Simulation summary

DFT (PBEsol) gives ordered ScCo<sub>2</sub>Sn<sub>0.5</sub>Ge<sub>0.5</sub> (space group P4/nmm, tetragonal) a lowest optical phonon at the zone centre (negative if imaginary) of 87.27 cm⁻¹.

DFT (r2SCAN) gives CoCu (space group R-3m, rhombohedral) (at 10 GPa) a volume of 10.7 Å³/atom.

DFT (r2SCAN) predicts that MoNi<sub>9</sub>As<sub>2</sub> (space group P4/mmm, tetragonal) (+3.6% biaxial strain in the (110) plane, other dimensions held) has a mean distance to the nearest neighbour of 2.516 Å, a shortest distance from Ni to its first shell of neighbours of 2.515 Å and a longest distance from Ni to its first shell of neighbours of 2.713 Å.

hybrid DFT (HSE06) gives CdSnSTe (space group P2<sub>1</sub>/m, monoclinic) (on the lattice of PbSnSTe) a computed smallest direct gap of 0.660 eV.

HSE06+D3 predicts that CS2 (space group P42/mnm) (remark: without LO-TO splitting) has a highest zone-center phonon frequency of 1552 cm-1. When CS2 (Cmce) is measured, the highest zone-centre phonon is 1530 cm⁻¹ (ATR infrared).

hybrid DFT (HSE06) predicts that tetragonal TaRu (at 4 GPa) has a computed band gap of 0.00 eV.

PET-OMat-S (machine-learned potential) gives Nb2MnIr2NiAl2 (space group P-4m2) a lowest optical phonon at the zone centre (negative if imaginary) of 65.20 cm⁻¹.

r2SCAN-L gives Pt<sub>6</sub>PbAl (space group P4/mmm, tetragonal) a density of states within about 0.2 eV of the Fermi level of 0.570 states/eV per atom.